Calculations on TaSnMo2Se8 (P-6m2) with optB88-vdW yield a volume per atom of 23.4 A^3/atom.
With PET-OMAD-S+D3(BJ) (machine-learned potential), we obtain for magnesia (MgO) (biaxial ε_∥ = +2.4%, (001) plane) a volume per atom of 9.5 A^3/atom. When unstrained MgO (Fm-3m) is measured, the volume is 9.34 Å³/atom (diffraction).
With PBE+D3(BJ), we obtain for K3Cl2Br (P-6m2) a volume per atom of 32.4 A^3/atom.
With PBE+D3(BJ), we obtain for hafnium ditelluride (HfTe2) (P-3m1) (biaxial ε_∥ = -2%, (0001) plane) a volume per atom of 27.8 A^3/atom.
With SevenNet-l3i5 (machine-learned potential), we obtain for AlB5N6 (P31m) a volume per atom of 6.7 A^3/atom.
With PET-OMat-S (machine-learned potential), we obtain for Zn3GeO4 (Cm) (under an applied pressure of 4 GPa) a volume per atom of 12.8 A^3/atom.
With PBEsol, we obtain for ordered Hf0.5Ti0.5SeTe (P2/m) a volume per atom of 24.9 A^3/atom.
With PBEsol, we obtain for CsCl-type ruthenium aluminide a volume per atom of 13.4 A^3/atom. Experiment gives it a volume of 13.39 Å³/atom (diffraction).